First-principles data

At the PBE level, the VMnB8 (110) surface (No. 10) (t_film = 4.9 Å) (remark: doubtful) shows a work function of 4.6 eV. According to PET-OMAD-S (machine-learned potential), the Ge3SSeTe (11-20) surface (No. 156) (t_film = 9.9 Å) has a surface energy per unit area of 0.4 J/m2. At the WC level, S substituting for N (next to 3 Mo and 3 Nb) in Nb2MoN3 (P-6m2) (1 in 12) (remark: doubtful: it includes the strain energy of another functional's geometry) shows a substitution energy of 2.0 eV. At the PET-OMat-S+D3(BJ) (machine-learned potential) level, a neutral Y-on-Sc antisite in YScO3 (P-1) (30-atom cell, from the pure elements) shows a defect formation enthalpy ΔHf of -0.2 eV. According to PBE, the (010) surface of W3Mo (Immm) (9.0 Å film) has a density of states N(E) averaged over approximately EF ± 0.2 eV of 0.721 states/eV per atom. At the PBE level, S substituting for P in InBNP (R3m) (25% S) shows a unit-cell edge length a of 3.396 Å, a c of 17.26 Å, a mean distance between the dopant and its 3 nearest neighbours of 2.176 Å and a ΔV_atom/V_atom of 1.845 %. At the PBEsol level, Zr4Al2SbP (Pm) shows a density of states N(E) averaged over approximately EF ± 0.4 eV of 0.396 states/eV per atom and an excess enthalpy over a mechanical mixture of Pmn21 Zr2AlSb and Pmn21 Zr2AlP of 15.95 meV/atom. At the PBE level, the VTaO4 (100) surface (No. 65) (t_film = 9.9 Å) shows an avg. NN distance rNN of 1.931 Å, a slab thickness d between the centres of the outermost atoms of 8.975 Å and a shortest interatomic contact of 1.806 Å. According to PBE, Rb2SnO2 (No. 19) has a calculated widest DOS gap near the Fermi level EF of 2.232 eV and a calculated energy separation between the highest filled and lowest empty states of 2.232 eV. At the PET-OMat-S+D3(BJ) (machine-learned potential) level, InGa2AlS6 (No. 146) shows an average volume per atom of 19 Å3/atom. At the PET-OMat-S+D3(BJ) (machine-learned potential) level, Cl substituting for S (site 3 of 3) in WMo3S3Se5 (P3m1) (1 in 9) shows a substitution energy of 0.6 eV. According to PBE0@PBE, a two-dimensional crystal of HfPtS4 (No. 10) (2 layers thick) has a CBM depth below vacuum of 4.7 eV. According to PBEsol, TlInN2 (No. 156) has a unit-cell edge length a of 3.598 Å and a c of 11.68 Å. At the PBEsol level, the In2AlNSb2 (100) surface (No. 119) (t_film = 8.2 Å) shows a density of states N(E) averaged over approximately EF ± 0.2 eV of 0.164 states/eV per atom. At the PBE+D4 level, the ordered Ga0.6Al0.4P (010) surface (No. 8) (t_film = 3.8 Å) shows a CBM depth below vacuum of 3.8 eV. According to PBE, neutral tantalum on the silicon site (Ta_Si) (site 2 of 2) in YSi2TaO8 (No. 119) (36-atom simulation cell, with respect to the elemental phases) (remark: doubtful: it includes the strain energy of another functional's geometry) has a defect formation enthalpy ΔHf of 2.4 eV. At the MACE-MPA-0 (machine-learned potential) level, In7Bi (P-6m2) shows a bulk modulus B of 31 GPa. At the revPBE level, the Zn2SO (110) surface (No. 123) (t_film = 9.5 Å) shows an ionization energy of 5.3 eV. According to PBE, BaSn (Cmcm) has a unit-cell edge length a of 5.354 Å, a unit-cell parameter b of 12.75 Å, a c of 4.725 Å, a density of 5.272 g/cm3, an avg. NN distance rNN of 3.332 Å and a shortest interatomic contact of 3.005 Å. Experiment gives it a = 5.31, b = 12.485, c = 4.65 Å (diffraction, on the paper's own axes). According to PBE+D3(BJ), Ge substituting for Al (site 3 of 3) in Tl3Al3Se5Te (Cm) (1 in 9) has a calculated widest DOS gap near the Fermi level EF of 0.391 eV and a calculated energy separation between the highest filled and lowest empty states of 0.000 eV. At the PBEsol level, the (11-20) surface of wurtzite GaP (P63mc) (7.6 Å film) shows an ionization energy of 5.5 eV. As measured, GaP (F-43m) has an ionisation energy of 6.01 eV. At the RPBE level, a neutral Bi vacancy in pyrite-type PtBi2 (Pa-3) (24-atom cell, Bi-rich) (remark: doubtful: it includes the strain energy of another functional's geometry) shows a defect formation enthalpy ΔHf of 1.3 eV. At the PBEsol level, In substituting for Sn in Heusler TiFe2Sn (Fm-3m) (1 in 8) shows a unit-cell edge length a of 5.960 Å, a mean distance between the dopant and its 8 nearest neighbours of 2.596 Å and a ΔV_atom/V_atom of 0.088 %. According to LDA, SnSi3Ge2N8 (No. 6) (remark: doubtful: it includes the strain energy of another functional's geometry) has an excess enthalpy over a mechanical mixture of Pm SnGe5N8 and Pm SnSi5N8 of 11.11 meV/atom.